Formula & Space group & Theory & Lattice constant a [Å] & Density [g/cm³] & Mean distance to the nearest neighbour [Å] & experimental value \\
\hline
LaMnSi & P4/nmm, tetragonal & r2SCAN+D3(BJ) & 3.957 & 5.867 & 2.626 & a = 4.181 Å \\